We ran r2SCAN on a He interstitial defect in Ta6Ir2Pt5Sn7 (C2, no. 5) (remark: in a cell of 20 atoms) and found that its He binding energy (one added atom) is -0.62 eV and its partial atomic volume of a single added He atom is 2.0 Å^3.
We ran PBEsol on the (001) surface of SrPd2Bi2 (I4/mmm) (remark: perhaps lowered by a distortion) and found that its surface energy is 0.52 J/m².
When the (109) surface of AcNi2As2 (I4/mmm) (no spin) is calculated with r2SCAN, the surface energy is 0.87 J/m².
We ran HSE06 on Ag2BeSiO4 (Pc, no. 7) and found that its computed band gap E_g is 2.59 eV.
We ran HSE06+D3 on In7Te10 (R32, no. 155) and found that its computed minimum direct band gap is 1.76 eV, its computed fundamental gap including spin–orbit effects is 1.52 eV, its ρ is 5.98 g/cm³ and its decomposition energy (negative if stable) is 5 meV per atom.
When NiAuAl (P4/nmm, no. 129) is calculated with r2SCAN+rVV10, the ρ is 11.45 g/cm³, the decomposition energy (negative if stable) is 64 meV per atom, the cohesive energy (E_coh) is 4.54 eV/atom and the DOS at the Fermi level is 0.37 per eV per atom.
We ran r2SCAN on Pd3GeSb2 (Pnma, no. 62) and found that its enthalpy of formation is -0.38 eV/atom.
When the (312) facet of In4GaAs5 (I-4, no. 82) is calculated with r2SCAN+rVV10, the surface energy is 0.72 J/m².
We ran the study of doping limits (r2SCAN, against HSE06's band edges) on PrCuO2 (R-3m) and found that its p-type doping limit above the VBM is 0.38 eV.
When LiMg14InSe2S14 (P4/mmm, no. 123) is calculated with HSE06, the ρ is 3.07 g/cm³.
We ran r2SCAN+rVV10 on the (116) facet of Ti5Fe2Ru8Sn2Si3 (I4/mmm, no. 139) and found that its surface energy is 2.82 J/m².
When CsZr2N3 (P63/mmc) is calculated with r2SCAN, the ρ is 6.32 g/cm³ and the cohesive energy (E_coh) is 5.83 eV/atom.
We ran r2SCAN on the (0001) facet of RhZr2N2Se2 (R-3m, no. 166) and found that its surface energy is 0.70 J/m².
We ran r2SCAN on Mn2Pd9Br (P-4m2, no. 115) and found that its cell volume per atom is 16.4 Å^3/atom.
When Sc3CoSi2 (Pnma, no. 62) is calculated with r2SCAN, the bulk modulus is 87 GPa.
We ran r2SCAN on Ni13Si3 (Im-3m) and found that its G is 103 GPa and its Young's modulus E is 269 GPa.
When PtBe (R-3m) is calculated with r2SCAN, the bulk modulus is 203 GPa.
We ran G0W0 from r2SCAN (with r2SCAN's spin-orbit coupling added) on PbSnP4N8 (Pc, no. 7) and found that its computed minimum direct band gap (G0W0+SOC) is 4.04 eV and its computed difference between the direct and fundamental band gaps (G0W0+SOC) is 0.23 eV.
We ran r2SCAN on Ti5Re4 (P-3m1, no. 164) and found that its enthalpy of formation is -0.43 eV/atom.
We ran r2SCAN on Ti2TaAu3C2 (R-3m, no. 166) and found that its cell volume per atom is 14.3 Å^3/atom.
We ran r2SCAN on LiZr2Ta2C3O2 (R-3m) and found that its bulk modulus is 189 GPa.
We ran r2SCAN+rVV10 on the (01-12) facet of CdCN2 (R-3m, no. 166) and found that its surface energy is 0.56 J/m².
When the (10-17) facet of Th2NS (R-3m, no. 166) is calculated with r2SCAN, the surface energy is 1.28 J/m².
We ran r2SCAN+rVV10 on the (10-14) surface of K4AgAsSe (R3m) (remark: may be polar) and found that its surface energy is 0.35 J/m².
When cubic antiperovskite Sr3PbO is calculated with r2SCAN, the cell volume per atom is 27.6 Å^3/atom. When it is measured, the volume is 27.32 Å³/atom (diffraction).
When Ni25Si9 (P-3, no. 147) is calculated with r2SCAN, the total magnetic moment per atom is 0.00 μ_B/atom.
When the (001) surface of Na15AuMo8O32 (C2/m) is calculated with r2SCAN, the surface energy is 0.46 J/m².
We ran r2SCAN on Pt2Mo-type VNi2 (Immm) and found that its cell volume per atom is 11.1 Å^3/atom. Measurements on it find a volume of 11.57 Å³/atom (diffraction).
We ran r2SCAN on Zn3Ga4Al3Ge3N13 (P2_1, no. 4) and found that its total magnetic moment per atom is 0.00 μ_B/atom.
When LiNi8Ga3O16 (C2, no. 5) is calculated with r2SCAN (remark: the magnetic order is undecided), the maximum local magnetic moment is 1.51 μB, the μ_0M_s is 0.43 T, the modulus of the electron spin polarization P(E_F) is 100 % and the energy by which FM order is favored over the best competing order is 2.9 meV per magnetic atom.
We ran r2SCAN on PrMnNi4 (F-43m, no. 216) (remark: 4f moments left out) and found that its maximum local magnetic moment is 4.23 μB, its μ_0M_s is 0.78 T, its modulus of the electron spin polarization P(E_F) is 71 % and its energy by which FM order is favored over the best competing order is 34 meV per magnetic atom.
We ran r2SCAN on Ca3N2 (R-3c, no. 167) and found that its ρ is 2.72 g/cm³ and its cohesive energy (E_coh) is 4.10 eV/atom. In experiments on Ca3N2 (β), the density is 2.64 g/cm³ (X-ray).